crystal, symmetry, system, functional, remark, result, lab value
NbWSSe3, P3m1, -, r2SCAN+D3(BJ), without LO-TO splitting, top zone-centre optical mode 387 cm⁻¹, -
Ca2SnGeSe4, P2/m, -0.75% biaxial strain in the (001) plane, MACE-MPA-0 (machine-learned potential), -, cell volume per atom 26.3 Å^3/atom, -
orthorhombic Ni₃Mo, "Pmmm, orthorhombic", -, r2SCAN, -, cell volume per atom 11.7 Å^3/atom, Ni3Mo (Pmmn): volume = 11.90 Å³/atom (diffraction)
tetragonal LiIr₃, "P4/mmm, tetragonal", cell parameters taken from Ir₃Zn, v2-sregTM, -, mean Fermi speed 4.584 10⁵ m/s, -
SiO2, C2221, +3% uniaxial strain along [001], r2SCAN, -, longest O–neighbour distance in the first coordination sphere 1.613 Å; mean ε_trans 0.057 %, -
triclinic Zr₂Hf₄Mg₃, "P1̄, triclinic", at a pressure of 4 GPa, rev-vdW-DF2, -, cell volume per atom 21.8 Å^3/atom, -
tetragonal AgK₂CsO₂, "I4/mmm, tetragonal", -, r2SCAN+D3(BJ), -, cell volume per atom 23.3 Å^3/atom, -
Rb2YScSe4, P2/m, +1.2% uniaxial strain along [001], PBEsol, -, wavenumber of the lowest-lying optical phonon at the Brillouin zone centre (negative if imaginary) 58.95 cm⁻¹; one-third of the trace of the high-frequency dielectric tensor 6.150; isotropically averaged refractive index n(λ → ∞) 2.480, -
triclinic Sn₂LiCl₅, "P1, triclinic", -, PBEsol, -, GH 6.62 GPa; VRH Young's modulus 16.72 GPa; VRH Poisson's ratio 0.263; polycrystalline longitudinal sound velocity 2.515 km s⁻¹; polycrystalline transverse sound velocity 1.427 km s⁻¹, -
monoclinic AgSeO₃, "P2₁/m, monoclinic", cell parameters taken from AgTeO₃, r2SCAN, without LO-TO splitting, top zone-centre optical mode 822 cm⁻¹, -
hexagonal Ag₂Au₃Ba, "P6/mmm, hexagonal", -, r2SCAN, -, crystallographic density Dx 11.74 g/cm3; mean distance to the closest neighbouring atom 2.921 Å, -
orthorhombic TaInY₂O₇, "Ama2, orthorhombic", -, PBEsol, -, computed electronic band gap 3.23 eV, -